First-principles data

Ir1 Pd3 Y2 (R-3m, no. 166), 8 GPa
functional: PET-MAD-S 1.6 (machine-learned potential)
volume: 17.4 Å³ per atom

C2 Ga1 Mn4 Zn1 (P-6m2, no. 187)
functional: r²SCAN
lattice constant a: 2.875 Å
lattice constant c: 12.67 Å
density: 6.940 g/cm³
mean distance to the nearest neighbour: 2.150 Å

As1 Cd6 Na3 P5 Rb3 (P31m, no. 157)
functional: HSE
volume: 26.5 Å³ per atom

Se2 Sn1 Te4 W2 (P3m1, no. 156)
functional: HSE
remark: doubtful: it includes the strain energy of another functional's geometry
formation energy: -0.09 eV per atom

Co1 Mn2 Pt5 (P3m1, no. 156), biaxially strained by +3% in the (0001) plane
functional: GGA-PBEsol
magnetic moment: 1.21 μB per atom

TaTiNbMo5 (I4mm)
functional: PET-OMat-S (machine-learned potential)
formation energy: -0.11 eV per atom

Au3 Mg4 (I4/mmm, no. 139), under biaxial strain of +3.6% in the (110) plane, other dimensions fixed
functional: GGA-PBEsol
theoretical band gap: 0.00 eV

W1 Y2 (I4/mmm, no. 139), 2 GPa
functional: SevenNet-0 (machine-learned potential)
remark: without LO-TO splitting
highest zone-center phonon: 174 cm⁻¹

Hf3 Pd2 Sn3 (P-62m, no. 189)
functional: PET-MAD-S 1.6 (machine-learned potential)
elastic constant C44: 54.88 GPa
Poisson's ratio (Hill average): 0.298
longitudinal speed of sound in a polycrystal: 4.014 km/s
transverse speed of sound in a polycrystal: 2.152 km/s
elastic Debye temperature: 262.2 K

BaTaCoO6 (P312), on the lattice of BaTaRhO6
functional: HSE
magnetic moment: 0.22 μB per atom

Ag6 Pt1 (I4/mmm, no. 139)
functional: PET-OMat-S (machine-learned potential)
volume: 17.4 Å³ per atom

Fe2 N1 Ni1 Pt1 (P4/mmm, no. 123)
functional: rVV10
lowest optical phonon at the zone centre (negative if imaginary): 121.0 cm⁻¹

Al1 B4 N1 P4 (R3m, no. 160), 10 GPa
functional: HSE
density of states within about 0.2 eV of the Fermi level: 0.141 states/eV per atom

gallium(II) sulfide (P6₃/mmc, no. 194), starting prototype: wurtzite
functional: LDA
mean Fermi velocity: 6.371 10⁵ m/s

Cs2 Hg1 Se2 (C2/m, no. 12), biaxially strained by +2.4% in the (001) plane
functional: LDA
theoretical band gap: 1.42 eV
experiment: Cs2 Hg1 Se2 (Pbam): optical gap 3.0 eV (at an unstated temperature, by diffuse reflectance, on a powder)

Au2 Ce1 Sn2 (I4/mmm, no. 139)
functional: LDA
reflectance at 589 nm: 54.91 %
refractive index at 589 nm: 3.070
extinction coefficient at 589 nm: 3.267
refractive index at 193 nm: 1.072
extinction coefficient at 193 nm: 1.847